Calculated properties

DD-RSH-CAM gives Fe_Zn (site 3 of 3) in monoclinic ordered ZnS0.4Se0.6 [No. 8] (substitution level 1/15) a calculated largest energy gap near the Fermi level of 3.173 eV, a calculated energy gap between occupied and unoccupied states of 3.173 eV, a total magnetic moment per cell of 4 μB and a maximum site-projected spin moment of 3.686 μB. In the lab, ZnS0.4Se0.6 (alloy, F-43m) shows a band gap of 2.83 eV (film, optical transmittance).